| Crystal | Symmetry | Case | Theory | Remark | Result | lab value |
|---|---|---|---|---|---|---|
| silver mercury indium sulfide (AgHg2InS4) | I-42m, #121 | neutral Kr in an interstitial position, 32 atoms per supercell | r²SCAN | - | maximum displacement of a host atom from its unrelaxed position 1.822 Å | - |
| Ru-Ir compound RuIr3 | P4/mmm, #123 | (110)-oriented surface, 5.7-Å-thick slab | GGA-PBEsol | - | calculated electronic band gap 0.00 eV | - |
| scandium nickel gallium silicide (Sc4Ni4Ga3Si) | P2/m, #10 | - | HSE | - | V/N 14.9 Å^3/atom | - |
| lanthanum nickel copper oxide (La2NiCuO6) | - | (11-20) thin film, film thickness ~11 Å | HSE | - | calculated electronic band gap 0.00 eV | - |
| Rh-Sn compound RhSn4 | I4_1/acd, #142 | - | HSE | doubtful | electronic DOS in a window of about ±0.4 eV centered on the Fermi energy 0.305 states/eV per atom | - |
| cinnabar-type cadmium telluride | P3_121, #152 | Au-on-Cd substitution, 1 of 12 replaced | r²SCAN | doubtful | substitutional energy 1.43 eV | - |
| K2SrZn2Se3S | Cm, #8 | - | SevenNet-0+D3(BJ) (machine-learned potential) | - | formation energy from the elements -1.25 eV atom⁻¹ | - |
| lanthanum(III) selenide | P2_1/m, #11 | - | r²SCAN | - | calculated widest band gap in the vicinity of the Fermi level 1.139 eV; calculated electronic gap between occupied and empty levels 1.139 eV | La2Se3 (I-43d): band gap 2.3 eV |
| HfPtS2Se2 | P-3m1, #164 | I-on-Se substitution, 1 of 8 replaced | rev-vdW-DF2 | - | calculated widest band gap in the vicinity of the Fermi level 0.609 eV; calculated electronic gap between occupied and empty levels 0.000 eV | - |
| Ta4Nb4AsP7 | Cm | Mo substituting for Ta (site 2 of 4), 1 in 8 | GGA-PBEsol | - | substitutional energy 0.62 eV | - |
| cadmium selenide | - | (10-10) thin film, roughly 11 Å in thickness, outermost Se sites occupied by Te | HSE06@PBE | - | calculated electronic band gap 1.46 eV | - |
| zinc cyanamide | C2, #5 | As-on-N substitution, 1 of 16 replaced | HSE | - | calculated widest band gap in the vicinity of the Fermi level 3.822 eV; calculated electronic gap between occupied and empty levels 3.822 eV | undoped ZnCN2 (I-42d): band gap 4.32 eV (indirect gap) |